| Crystal | Space group | Case | Functional | Remark | Result | experimental value |
|---|---|---|---|---|---|---|
| Nb2O5 | C2/m | -0.8% uniaxial strain along [100] | SOGGA11 | doubtful: it relaxed to a cell whose proportions differ from the given one's by over 8% | average volume per atom 18.3 Å³ per atom | unstrained Nb2O5 (C2/m): volume 14.64 Å³/atom (diffraction) |
| intermetallic WCoIr | Imm2 | - | r2SCAN | - | lowest Γ-point phonon frequency excluding acoustic modes (imaginary reported as negative) 124.8 cm⁻¹ | - |
| SrCaBi2O6 | R3 | -0.75% biaxial strain in the (10-10) plane | PET-MAD-S 1.6 (machine-learned potential) | - | average volume per atom 15.1 Å³ per atom | - |
| Ga3AlN4 | P-43m | - | PBEsol | without LO-TO splitting | highest optical phonon frequency at Γ 693 cm⁻¹ | - |
| Sc4Se3STe2 | C2 | - | PBEsol | without LO-TO splitting | highest optical phonon frequency at Γ 291 cm⁻¹ | - |
| Ca2CdZnTe2Se2 | Pmm2 | - | r2SCAN | without LO-TO splitting | highest optical phonon frequency at Γ 227 cm⁻¹ | - |
| ZrTeS4 | P2/m | +5.4% shear strain between [100] and [010] | r2SCAN+D3(BJ) | - | strain energy 2.027 meV/atom; τ 0.500 GPa | - |
| CuAu-ordered copper gallium selenide | - | - | r2SCAN | - | average volume per atom 21.8 Å³ per atom | CuGaSe2 (I-42d): volume 21.76 Å³/atom (293 K, diffraction) |
| Au2SrBa4S7O | Cm | +3% biaxial strain in the (100) plane | PBEsol | - | strain energy 6.498 meV/atom; average in-plane stress (tensile positive) 1.251 GPa | - |
| 1T-silicon ditelluride | P-3m1 | +1% uniaxial strain along [11-20] | rVV10 | - | average Fermi velocity 4.912 10⁵ m/s; strain energy 0.371 meV/atom; σ_uniaxial (tensile > 0) 0.383 GPa | - |
| Gd3As2Bi | P-3m1 | - | HSE06 | without LO-TO splitting | highest optical phonon frequency at Γ 185 cm⁻¹ | - |
| NaH4WNS4 | I-4 | - | HSE06+D3 | - | computed direct band gap 2.737 eV | - |